Formula	Space group	System	experiment	Functional	Result
monoclinic ordered BiSbS1.5Te1.5	Cm	-	-	HSE06@PBE	calculated VBM–CBM gap 0.84 eV
orthorhombic InGaZnO4	Imma	initial space group Imma (variant 1)	-	DFT-PBEsol	mean atomic volume 11.6 Å³/atom
tetragonal GaAl2P3	I-4m2	(100) in-plane biaxial strain of +1%	-	DFT (LDA)	calculated VBM–CBM gap 1.37 eV
monoclinic ordered Na0.5Li0.5C	C2/c	-	-	DFT-PBE	mean atomic volume 15.0 Å³/atom
Mn2VPO7	Cm	-	-	PBE+U	lattice parameter a 6.598 Å; cell parameter along the b axis 8.811 Å; c-axis length 4.868 Å; lattice angle β of the conventional cell 102.6 °
hexagonal RuIr	P-6m2	(0001) in-plane biaxial strain of -1%	-	rev-vdW-DF2	mean atomic volume 13.7 Å³/atom
cubic ordered CsI0.5Br0.5	Fm-3m	(001) in-plane biaxial strain of +0.8%	-	DFT-PBEsol	mean atomic volume 42.9 Å³/atom
tetragonal Ba2BiNbO6	I4/m	-	-	MACE-MPA-0 (machine-learned potential)	E_form -2.58 eV/atom
wurtzite Si0.5Ge0.5	P63mc	-	-	rSCAN	relative total energy (Imm2 phase taken as zero) 23.40 meV atom⁻¹
SnSi2Ge3	I-4m2	+1.5% biaxial strain in the (001) plane	-	PET-OMAD-S (machine-learned potential)	elastic strain energy 3.084 meV atom⁻¹; avg. in-plane stress (+ = tension) 1.365 GPa
rhombohedral Al2O3	R3m	+2.4% uniaxial deformation along [0001]	unstrained Al2O3 (R-3c): volume = 8.47 Å³/atom (diffraction)	rigid-ion Morse (force field)	mean atomic volume 8.9 Å³/atom
monoclinic Co2CuAl3	C2/m	-3.6% equibiaxial strain in (001), other strain components zero	-	DFT-PBEsol	net magnetization 0.14 μB per atom
orthorhombic K2NaGaAs2	Ibam	-	-	SCAN	electron effective mass 0.15 m₀
InAlSe3	P63/mmc	-	-	SevenNet-0 (machine-learned potential)	mean atomic volume 25.0 Å³/atom
tetragonal K3NbO8	I-42m	-	-	MACE-MPA-0 (machine-learned potential)	mean atomic volume 16.3 Å³/atom
hexagonal NbPtS2Se2	P-6m2	-	-	DFT-PBEsol	calculated VBM–CBM gap 0.00 eV
rhombohedral CdCrS2	R3m	-	-	DFT (LDA)	E_form -0.43 eV/atom
hexagonal AlB5N6	P-6m2	-	-	DFT-HSE06	calculated VBM–CBM gap 4.98 eV
stannite Cu2MnSnSe4	-	-	-	DFT-PBE	mean atomic volume 24.3 Å³/atom
rhombohedral ordered Zn0.5Cd0.5CO3	R-3	-	-	HSE06@PBE	calculated VBM–CBM gap 5.27 eV
cubic ordered W0.75Mo0.25	Pm-3n	-	-	MACE-MPA-0 (machine-learned potential)	mean atomic volume 16.1 Å³/atom
monoclinic Ge2BiSb3Te8	Cm	+1.5% uniaxial deformation along [010]	-	DFT-PBEsol	longest Sb–neighbour distance in the first coordination sphere 3.250 Å; avg. transverse strain εT -0.471 %
TiReS2Se2	R3m	-	-	PBE+D3(BJ)	mean atomic volume 18.6 Å³/atom
tetragonal Tl2MnSiO5	P4/nmm	-	-	DFT-r2SCAN	largest local magnetic moment (spin contribution) 4.530 Bohr magnetons